Computed values

Formula & Symmetry & System & Theory & Remark & Phonon-limited resistivity at 300 K [μΩ cm] & observed \\
\hline
Lu & P63/mmc & +1% biaxial strain in the (0001) plane & DFT (PBEsol) & - & 37.2 & unstrained Lu (hexagonal, P63/mmc): resistivity = 58.2 μΩ cm (290 to 300 K) \\
cubic Laves phase TaBe2 & - & - & DFT (PBEsol) & - & 39.3 & - \\
Ba-I & - & ε_[111] = -2.4%, uniaxial & DFT (PBEsol) & - & 30.5 & unstrained Ba (bcc, Im-3m): resistivity = 35.9 μΩ cm (293 K) \\
LaAlSi & P-6m2 & - & DFT (PBEsol) & doubtful & 35.7 & - \\
Hf3ZrN4 & Pm-3m, No. 221 & - & r2SCAN meta-GGA & - & 15.4 & - \\
rock salt ScAs & Fm-3m, No. 225 & under biaxial strain of +2% in the (001) plane, other dimensions fixed & DFT (PBEsol) & - & 16.8 & unstrained ScAs (Fm-3m): resistivity = 219 μΩ cm (powder, 300 K, four-lead) \\
Ta2MoN3 & P-6m2, No. 187 & - & DFT (PBEsol) & doubtful & 73.8 & - \\
RhCuAl2 & P4/mmm & - & r2SCAN meta-GGA & - & 9.7 & - \\